How well do first-principles methods describe C2H14B2N2 (P21/c)?

### Volume
| source | value | notes |
|---|---|---|
| r2SCAN+rVV10 | 7.88 Å³/atom | calculated |
| experiment | 8.33 Å³/atom | 100 K, diffraction |